PBEsol gives RbZn₄As₃ in P4/mmm (uniaxial strain ε = +1.6% along [110]) a lattice parameter a of 4.144 Å, a lattice parameter c of 10.19 Å, a crystal density of 5.429 g/cm3, a nearest-neighbor distance averaged over all atoms of 2.642 Å, a shortest Zn nearest-neighbour distance of 2.489 Å and a distance from Zn to its farthest first-shell neighbor of 3.215 Å. Experimentally, unstrained RbZn4As3 (P4/mmm) has a = 4.171, c = 10.355 Å (200 K, diffraction).
GW (G0W0@PBE) gives CaCl₂ in Fm3̄m a calculated E_g^dir of 7.924 eV. In the lab, CaCl2 (Pnnm) shows a band gap of 10.5 eV (single crystal, XPS and quantum yield).
MACE-MPA-0 (machine-learned potential) gives ZrSi₂O₆ in C222 a V/N of 17.5 Å^3/atom.
PET-OMat-S (machine-learned potential) gives pyrite-type RuS₂ in Pa3̄ a min. optical phonon freq. at Γ (imag. as negative) of 153.8 cm^-1.
PBE gives HfNi₁₂Ga₃ in P4/mmm ((001) plane strained biaxially by -1%) a calculated bandgap of 0.00 eV.
SevenNet-l3i5 (machine-learned potential) gives Sn₂ZrTiO₆ in P4/mmm a V/N of 13.6 Å^3/atom.
PET-OMat-S (machine-learned potential) predicts that CuMnO₂ in P1̄ ((100) plane strained biaxially by +2.4%) has an energy difference ΔE with respect to the unstrained lattice of 11.07 meV atom⁻¹ and an average in-plane stress (σ_xx + σ_yy)/2 (tensile > 0) of 5.861 GPa.
PBE gives MnNbSb₂ in P3̄m1 a V/N of 21.3 Å^3/atom.
PET-MAD-S 1.6 (machine-learned potential) gives wurtzite HgS in P63mc (-1.2% uniaxial strain along [11-20]) (remark: without LO-TO splitting) a highest-frequency Γ mode without LO–TO splitting of 281 cm^-1. In experiments on unstrained HgS (P3121), the highest zone-centre phonon is 342 cm⁻¹ (Raman and infrared spectroscopy).
r2SCAN gives SnPbHf₂O₆ in Amm2 a ΔH_f of -2.71 eV/atom.
GFN1-xTB (tight binding) predicts that Ti in Fm-3m (-3% biaxial strain in the (110) plane) has an energy difference ΔE with respect to the unstrained lattice of 26.58 meV atom⁻¹ and an average in-plane stress (σ_xx + σ_yy)/2 (tensile > 0) of -7.937 GPa.
PW91 gives VPtSe₂Te₂ in P2/m a DOS within ~0.2 eV of E_F of 0.580 states/eV per atom, an electron spin polarization in an energy window around E_F of 44.42 % and a largest on-site spin moment of 1.463 μB.
PET-OMAD-S (machine-learned potential) predicts that TaNbW₂ in C2/m (C2/m-type order, 67% pairs of dissimilar atoms) has a bulk elastic modulus of 222 GPa.
PBEsol gives Hf2WGeO8 in P2 a calculated bandgap of 0.81 eV.
r2SCAN predicts that Mn3Ru3In2C2 in P4mm has a DOS within ~0.2 eV of E_F of 0.470 states/eV per atom, an electron spin polarization in an energy window around E_F of -25.35 % and a largest on-site spin moment of 3.260 μB.
PET-OMat-S (machine-learned potential) predicts that BaPbSn₂O₆ in P4/mmm (at a pressure of 5 GPa) has a V/N of 13.9 Å^3/atom.
PBEsol predicts that MgSnP2C2 in Pmm2 has a DOS within ~0.2 eV of E_F of 0.324 states/eV per atom.
PET-MAD-S 1.6 (machine-learned potential) predicts that Nb2Ru4CuAl3 in Amm2 (-0.8% biaxial strain in the (010) plane) has an energy difference ΔE with respect to the unstrained lattice of 1.754 meV atom⁻¹ and an average in-plane stress (σ_xx + σ_yy)/2 (tensile > 0) of -2.525 GPa.
PBE predicts that ZrTi₂V₂N₅ in Immm ((001) plane strained biaxially by -0.5%) has a DOS within ~0.2 eV of E_F of 0.605 states/eV per atom, an energy difference ΔE with respect to the unstrained lattice of 0.855 meV atom⁻¹ and an average in-plane stress (σ_xx + σ_yy)/2 (tensile > 0) of -2.734 GPa.
HSE06@PBE gives beta-quartz GeO₂ a calculated E_g^dir of 4.923 eV. In experiments on GeO2 (rutile, P42/mnm), the band gap is 4.68 eV.
HSE06 predicts that HfZrS4 in P-4m2 has a calculated E_g^dir of 1.681 eV.
WC gives Ba₂InBi in Amm2 (sheared by +2.4% between the [100] and [001] axes) a DOS within ~0.2 eV of E_F of 0.527 states/eV per atom, a mean Fermi velocity ⟨v_F⟩ of 3.665 10⁵ m/s, an energy difference ΔE with respect to the unstrained lattice of 0.591 meV atom⁻¹ and a shear stress σ_s of 0.197 GPa.
PBEsol predicts that In₂Al₃P₅ in Imm2 (remark: without LO-TO splitting) has a highest-frequency Γ mode without LO–TO splitting of 438 cm^-1.
PBE predicts that orthorhombic Ba₂In₂O₅ (uniaxially strained by +1.5% along [001], zero transverse strain) has an energy difference ΔE with respect to the unstrained lattice of 1.592 meV atom⁻¹ and a stress along the uniaxial loading direction (positive for tension) of 2.105 GPa.
revPBE predicts that Au₃CuSn₄ in Pmma has a DOS within ~0.4 eV of E_F of 0.360 states/eV per atom.
WC gives α-WP₂ ((001) plane strained biaxially by -0.5%) a DOS within ~0.2 eV of E_F of 0.278 states/eV per atom.
PBEsol gives karrooite (MgTi2O5) in Cmcm (-2% biaxial strain in the (100) plane) (remark: doubtful) a CBM effective mass of 1.77 mₑ.
WC predicts that TiSi in Cmmm has a DOS within ~0.2 eV of E_F of 0.593 states/eV per atom.
PBEsol0 predicts that WMoS₄ in P6̄m2 (at a pressure of 6 GPa) has a calculated bandgap of 1.63 eV. In the lab, WMoS4 (alloy, P63/mmc) at ambient pressure shows a band gap of 1.4 eV (photoluminescence at ambient conditions).
rev-vdW-DF2 gives VSn2S6 in P-3m1 (+1.5% uniaxial strain along [0001]) an average strain perpendicular to the loading direction of -0.140 %.
PBE gives LaY2LuO6 in P3m1 a calculated E_g^dir of 4.180 eV.
PBEsol predicts that Fe₂PtNi in Pmmm (uniaxial strain ε = +1.2% along [010]) has a DOS within ~0.2 eV of E_F of 0.640 states/eV per atom, a mean Fermi velocity ⟨v_F⟩ of 4.084 10⁵ m/s, an electron spin polarization in an energy window around E_F of -39.60 %, a largest on-site spin moment of 2.677 μB, an energy difference ΔE with respect to the unstrained lattice of 1.073 meV atom⁻¹ and a stress along the uniaxial loading direction (positive for tension) of 2.459 GPa.